Nb3MoS8 [Cm], -1.2% biaxial strain in the (100) plane by PBE+D3(BJ) -> a-axis lattice constant 11.93 Å, unit cell dimension b 3.225 Å, lattice parameter c 11.18 Å, D_calc 4.933 g/cm^3, average nearest-neighbour interatomic distance 2.428 Å, shortest Nb–X distance (X in the first shell) 2.407 Å
Cr4LaC4 [P42/n] by PBE -> a-axis lattice constant 7.161 Å, lattice parameter c 3.774 Å
Fe2BiLaO6 [R32], no spin by PBEsol -> a-axis lattice constant 5.412 Å, lattice parameter c 12.76 Å, D_calc 8.551 g/cm^3, average nearest-neighbour interatomic distance 2.007 Å
PtNbTe4 [P2/m] by r2SCAN+D3(BJ) -> a-axis lattice constant 6.016 Å, unit cell dimension b 3.874 Å, lattice parameter c 6.961 Å, D_calc 8.171 g/cm^3, average nearest-neighbour interatomic distance 2.728 Å, cell angle beta (conventional cell) 90.44 degrees
MoVS4 [P-6m2], +3% biaxial strain in the (0001) plane by rev-vdW-DF2 -> a-axis lattice constant 3.259 Å, lattice parameter c 11.94 Å, D_calc 4.161 g/cm^3, average nearest-neighbour interatomic distance 2.405 Å, shortest V–X distance (X in the first shell) 2.380 Å, maximum first-shell V–neighbour separation r_max 2.380 Å
ordered In0.75Ga0.25Se [P3m1], +2% biaxial strain in the (0001) plane by PBE+D3(BJ) -> a-axis lattice constant 4.033 Å, lattice parameter c 16.33 Å, D_calc 5.268 g/cm^3, average nearest-neighbour interatomic distance 2.629 Å, shortest In–X distance (X in the first shell) 2.623 Å, maximum first-shell In–neighbour separation r_max 2.785 Å
cubic TlI by PBE -> a-axis lattice constant 4.278 Å, D_calc 7.025 g/cm^3, average nearest-neighbour interatomic distance 3.705 Å [measured: a = 4.2 Å (CsCl type, 298 K), density 7.45 g/cm³ (cubic, calculated from unit cell)]
GeSi5C5Sn [Pm], +2% biaxial strain in the (001) plane by PBEsol -> a-axis lattice constant 5.862 Å, unit cell dimension b 3.204 Å, lattice parameter c 8.176 Å, D_calc 4.238 g/cm^3, average nearest-neighbour interatomic distance 1.967 Å, shortest Ge–X distance (X in the first shell) 2.222 Å
Yb2SO [P4/mmm], +2% biaxial strain in the (001) plane by PBE (remark: doubtful) -> a-axis lattice constant 3.779 Å, average nearest-neighbour interatomic distance 2.624 Å, shortest O–X distance (X in the first shell) 2.624 Å, maximum first-shell O–neighbour separation r_max 2.672 Å
In2GaAlSb4 [Fmm2] by PBE -> a-axis lattice constant 9.103 Å, unit cell dimension b 18.20 Å, lattice parameter c 12.83 Å, D_calc 5.085 g/cm^3, average nearest-neighbour interatomic distance 2.740 Å, shortest Al–X distance (X in the first shell) 2.701 Å
PtPd2NiSi4 [Pm], +1% biaxial strain in the (010) plane by PBEsol -> a-axis lattice constant 5.494 Å, unit cell dimension b 3.420 Å, lattice parameter c 5.995 Å, D_calc 8.533 g/cm^3, average nearest-neighbour interatomic distance 2.381 Å, shortest Ni–X distance (X in the first shell) 2.353 Å
MoVO5 [P4/n] by rev-vdW-DF2 -> a-axis lattice constant 6.595 Å, lattice parameter c 4.307 Å, D_calc 4.023 g/cm^3, average nearest-neighbour interatomic distance 1.735 Å, shortest V–X distance (X in the first shell) 1.618 Å, maximum first-shell V–neighbour separation r_max 1.618 Å [measured: a = 6.608, c = 4.265 Å]
PbNi2SrO6 [Amm2] by PBE+U -> a-axis lattice constant 3.874 Å, unit cell dimension b 7.607 Å, lattice parameter c 8.023 Å
IrCr2B2 [Pnnm] by PBE -> a-axis lattice constant 7.197 Å, unit cell dimension b 9.320 Å, lattice parameter c 2.902 Å
AlBP2 [P-3m1], at 2 GPa by PBE+D3(BJ) -> a-axis lattice constant 3.227 Å, lattice parameter c 12.35 Å, D_calc 2.973 g/cm^3, average nearest-neighbour interatomic distance 2.095 Å, shortest B–X distance (X in the first shell) 1.920 Å, maximum first-shell B–neighbour separation r_max 1.920 Å
VMnLa2O6 [P4/mmm] by PBE -> a-axis lattice constant 3.882 Å, lattice parameter c 7.903 Å, D_calc 6.690 g/cm^3, average nearest-neighbour interatomic distance 2.105 Å
Mn2Co2N [Cmmm] by PBEsol -> a-axis lattice constant 5.638 Å, unit cell dimension b 6.385 Å, lattice parameter c 2.755 Å, D_calc 8.094 g/cm^3, average nearest-neighbour interatomic distance 1.881 Å
ordered Ta0.5Nb0.5S2 [P-6m2], +2.4% biaxial strain in the (0001) plane by rVV10 -> a-axis lattice constant 3.448 Å, lattice parameter c 11.93 Å, D_calc 5.437 g/cm^3, average nearest-neighbour interatomic distance 2.523 Å, shortest Ta–X distance (X in the first shell) 2.522 Å, maximum first-shell Ta–neighbour separation r_max 2.522 Å
ordered Hf0.5Ti0.5B [Pmc21] by PBEsol -> a-axis lattice constant 3.120 Å, unit cell dimension b 4.732 Å, lattice parameter c 6.277 Å, D_calc 8.886 g/cm^3, average nearest-neighbour interatomic distance 2.116 Å
ordered Mg0.5Cd0.5Se [P3m1], -0.75% biaxial strain in the (11-20) plane by PBE -> a-axis lattice constant 4.299 Å, lattice parameter c 6.949 Å, D_calc 4.366 g/cm^3, average nearest-neighbour interatomic distance 2.612 Å, shortest Cd–X distance (X in the first shell) 2.656 Å, maximum first-shell Cd–neighbour separation r_max 2.669 Å
ordered NiAs0.5Sb0.5 [P-6m2], at 2 GPa by PBE -> a-axis lattice constant 3.795 Å, lattice parameter c 5.085 Å, D_calc 8.221 g/cm^3, average nearest-neighbour interatomic distance 2.481 Å, shortest As–X distance (X in the first shell) 2.505 Å, maximum first-shell As–neighbour separation r_max 2.505 Å
Be2YNbSi2 [P-3m1], -2% biaxial strain in the (0001) plane by PBEsol -> a-axis lattice constant 3.648 Å, lattice parameter c 7.419 Å, D_calc 4.970 g/cm^3, average nearest-neighbour interatomic distance 2.330 Å, shortest Y–X distance (X in the first shell) 2.893 Å, maximum first-shell Y–neighbour separation r_max 2.984 Å
AlGa5P6 [P3m1], -1% uniaxial strain along [1-100] by PBE -> a-axis lattice constant 3.855 Å, lattice parameter c 19.20 Å, D_calc 3.748 g/cm^3, average nearest-neighbour interatomic distance 2.370 Å, shortest P–X distance (X in the first shell) 2.368 Å, maximum first-shell P–neighbour separation r_max 2.392 Å
ordered TiSi0.5Ge0.5 [Pmma], +1.5% biaxial strain in the (100) plane by PBEsol -> a-axis lattice constant 6.366 Å, unit cell dimension b 3.543 Å, lattice parameter c 6.095 Å, D_calc 4.745 g/cm^3, average nearest-neighbour interatomic distance 2.585 Å, shortest Ge–X distance (X in the first shell) 2.586 Å
SrTiO3 [Imma], -2.4% biaxial strain in the (001) plane by PBE -> a-axis lattice constant 5.436 Å, unit cell dimension b 7.680 Å, lattice parameter c 5.666 Å, D_calc 5.152 g/cm^3, average nearest-neighbour interatomic distance 2.079 Å, shortest Ti–X distance (X in the first shell) 1.934 Å [measured: unstrained SrTiO3 (cubic, Pm-3m): density 5.1 g/cm³ (298 K)]
SnPb2Se2Te [I4mm] by PBEsol -> a-axis lattice constant 4.374 Å, lattice parameter c 18.52 Å, D_calc 7.670 g/cm^3, average nearest-neighbour interatomic distance 3.000 Å, shortest Se–X distance (X in the first shell) 2.953 Å, maximum first-shell Se–neighbour separation r_max 3.170 Å
GdFeO3-type VLaO3 by PBE -> a-axis lattice constant 5.593 Å, unit cell dimension b 7.883 Å, lattice parameter c 5.547 Å, D_calc 6.459 g/cm^3, average nearest-neighbour interatomic distance 2.092 Å, shortest O–X distance (X in the first shell) 2.013 Å [measured: a = 5.555, b = 7.849, c = 5.553 Å (GdFeO3-type orthorhombic perovskite, 300 K, on the paper's own axes)]
Mo2SSe3 [P-6m2], -1.5% biaxial strain in the (0001) plane by PBE+D3(BJ) -> a-axis lattice constant 3.196 Å, lattice parameter c 25.28 Å, D_calc 6.845 g/cm^3, average nearest-neighbour interatomic distance 2.477 Å, shortest Mo–X distance (X in the first shell) 2.401 Å, maximum first-shell Mo–neighbour separation r_max 2.520 Å
ordered CrW0.5Mo0.5N2 [Pmm2] by PBEsol -> a-axis lattice constant 2.797 Å, unit cell dimension b 5.422 Å, lattice parameter c 4.778 Å, D_calc 10.08 g/cm^3, average nearest-neighbour interatomic distance 2.069 Å, shortest N–X distance (X in the first shell) 2.054 Å
ordered Hf0.5Zr0.5NbN2 [Pmm2] by r2SCAN -> a-axis lattice constant 3.063 Å, unit cell dimension b 5.515 Å, lattice parameter c 5.309 Å, D_calc 9.474 g/cm^3, average nearest-neighbour interatomic distance 2.232 Å, shortest Nb–X distance (X in the first shell) 2.239 Å
SnBaO3 [Imma], +0.8% uniaxial strain along [001] by PBEsol -> a-axis lattice constant 5.825 Å, unit cell dimension b 8.234 Å, lattice parameter c 5.898 Å, D_calc 7.138 g/cm^3, average nearest-neighbour interatomic distance 2.220 Å, shortest Sn–X distance (X in the first shell) 2.062 Å [measured: unstrained SnBaO3 (cubic perovskite, Pm-3m): density 7.23 g/cm³ (calculated from measured lattice constant)]
FePd2AuGe2 [Pnma] by PBE -> a-axis lattice constant 7.223 Å, unit cell dimension b 3.004 Å, lattice parameter c 17.03 Å